compound, symmetry, system, theory, volume [Å³ per atom], lab value
monoclinic ordered Ge0.5Si0.5O2, P2_1, under 6 GPa, DFT (PBEsol), 12, -
trigonal Co2Pd, P-3m1, "(0001) biaxial strain, ε = -1.5%", MEAM (force field), 12, -
rhombohedral Mg2SbI, R3m, -, PBE+D3(BJ), 35, -
6H-ZnS, P6_3mc, initial symmetry P63mc, PET-MAD-S 1.6 (machine-learned potential), 20, "ZnS (10-layer polytype, P63mc): volume 19.76 Å³/atom (diffraction)"
MnWSn, P63/mmc, -, DFT (PBEsol), 16, -
Li4NCl, R-3m, -1% biaxial strain in the (0001) plane, DFT (PBEsol), 12, -
orthorhombic CrWN2, Imm2, -, PET-OMat-S (machine-learned potential), 9, -
orthorhombic Pb2HgSe3, Immm, -, DFT-LDA, 25, -
trigonal TiTaW2N4, P3m1, under 1.5 GPa, PET-OMAD-S (machine-learned potential), 12, -
zinc-blende InAs, -, -, GFN1-xTB (tight binding), 28, volume 27.79 Å³/atom (diffraction)
tetragonal Sr3Zr2O7, I4/mmm, -, SevenNet-0 (machine-learned potential), 15, -
Zr2NbWC4, C2/m, -2.4% uniaxial strain along [100], DFT (r2SCAN), 12, -
monoclinic Pb6S5Se, C2/m, "(001) biaxial strain, ε = +3%", PET-OMat-S (machine-learned potential), 28, -
tetragonal WO3, P4/nmm, -, DFT (PBEsol), 14, volume 13.83 Å³/atom (diffraction)
monoclinic BiVSe4, Cm, under 2 GPa, PBE+D3(BJ), 22, -
tetragonal Cs3VO4, I-42m, -, DFT (PBEsol), 25, -
cubic In2S, Pn-3m, -, DFT (PBEsol), 41, -
trigonal CuGaOTe, P3m1, under 1.5 GPa, DFT (PBEsol), 18, -
vacancy-ordered double perovskite Cs2PbCl6, Fm-3m, +1.5% uniaxial strain along [111], RPBE, 37, unstrained Cs2PbCl6 (Fm-3m): volume 31.39 Å³/atom (diffraction)
monoclinic ScMnSe3, C2/m, -, rev-vdW-DF2, 23, -
hexagonal close-packed Ru, -, -, DFT (PBE), 14, volume 13.55 Å³/atom (diffraction)
delafossite CuAlO2, R-3m, -, r2SCAN+rVV10, 10, volume 10.04 Å³/atom (diffraction)
Al5InSb6, P31m, +2% biaxial strain in the (0001) plane, PET-OMat-S (machine-learned potential), 32, -
rhombohedral ordered Sc0.8In0.2N, R-3m, -, PET-OMat-S (machine-learned potential), 12, -
HfSi4C3Ge2, R3m, -, r2SCAN+rVV10, 14, -
monoclinic CdSnSi2O7, C2, -, DFT (PBE), 12, -
orthorhombic NiSi, Pmmn, +1% [010] uniaxial strain, DFT (PBEsol), 11, unstrained NiSi (Pnma): volume 12.09 Å³/atom (diffraction)
trigonal Cu2InGaO4, P-3m1, "(10-10) biaxial strain, ε = -2%", PET-MAD-S 1.6 (machine-learned potential), 12, -
Ge3Si13, Cm, +0.8% biaxial strain in the (001) plane, DFT (PBE), 21, -
trigonal La2Au2GePb, P3m1, -, PET-MAD-S 1.6 (machine-learned potential), 26, -
tetragonal AgAuF4, I4/mcm, -, DFT (r2SCAN), 15, volume 15.12 Å³/atom (diffraction)
monoclinic ordered WS1.25Se0.75, Pm, "Pm ordered phase, 40% dissimilar pairs", GFN1-xTB (tight binding), 18, -